First-principles data

rev-vdW-DF2 run on ordered In₀.₅Al₁.₅BN₃ (space group P3m1), at 10 GPa finished: computed minimum direct band gap = 1.081 eV
N12-SX run on CuPS3 (space group P42/mnm) finished: computed minimum direct band gap = 2.532 eV [experiment: band gap = 2.2 eV (298 K, UV-vis diffuse reflectance)]
r2SCAN+SOC run on HfFe₂Ge (space group Fm3̄m) finished: computed minimum direct band gap = 0.487 eV
HISS run on AuAlSiSe4 (space group I-4) finished: computed minimum direct band gap = 3.085 eV, m_h* (harmonic average over directions) = 0.915 m_0, G_VRH = 25.36 GPa, E_Hill = 63.75 GPa, elastic stiffness c11 = 64.49 GPa, elastic stiffness c12 = 28.23 GPa